Calculated properties

With PBE, we obtain for galaxite (manganese aluminate) a mean atomic volume of 10.1 Å3/atom.

With RPBE, we obtain for zircon-type holmium orthovanadate a C33 of 278 GPa, a C44 of 43.1 GPa and a C66 of 20.4 GPa. When it is measured, the C33 is 310.5 GPa, the C44 is 48.5 GPa and the C66 is 16.1 GPa.

With PBEsol, we obtain for stibiocolumbite (NbSbO4) a formation enthalpy of -2.17 eV atom⁻¹.

With PBE+D3, we obtain for spinel cadmium chromium sulfide (remark: D3 may have made this false) a mean atomic volume of 18.8 Å3/atom. When CdCr2S4 (Fd-3m) is measured, the volume is 19.05 Å³/atom (diffraction).

With revPBE, we obtain for Co3O4 in Fd-3m a local spin moment on Co of 2.18 μB. In the lab, it shows an ordered moment of 3.26 μB (spinel, for Co, 4.2 K, Co2+ on tetrahedral A sites).

With B3LYP, we obtain for dolomite CaMg(CO3)2 in R-3 a lattice parameter a of 4.834 Å and a lattice constant c of 16.200 Å. Experiment gives CaMg(CO3)2 (R-3) a = 4.807, c = 16.003 Å (dolomite, natural crystal, Mg site 1% Ca).

With AM05, we obtain for C14 Laves phase NbFe2 in P63/mmc a formation enthalpy of -0.18 eV atom⁻¹. Experimentally, it has a formation enthalpy of -61.4 kJ/mol (C14).

Calculations on euclase (BeAlSiO4(OH)) with r2SCAN yield a high-frequency dielectric constant of 2.73.

Calculations on diamond (carbon) with PBE0 yield a TO phonon wavenumber at the Brillouin zone centre of 1375 cm^-1 and a LO(Γ) frequency of 1375 cm^-1. In the lab, C (Fd-3m) shows a zone-centre TO phonon of 1332 cm⁻¹ (diamond, first-order Raman shift) and a zone-centre LO phonon of 39.9 THz (diamond, degenerate LO-TO mode).

With PBE, we obtain for TiBr2 in P-3m1 a mean atomic volume of 29.2 Å3/atom.

Calculations on zinc-blende copper(I) bromide with r2SCAN-L yield a TO phonon wavenumber at the Brillouin zone centre of 126 cm^-1. Experimentally, it has a zone-centre TO phonon of 127 cm⁻¹.

Calculations on zinc bromide (ZnBr2) in #142 with PBEsol yield a lattice parameter a of 11.860 Å and a lattice constant c of 21.248 Å. Measurements on it find a = 11.434, c = 21.8 Å.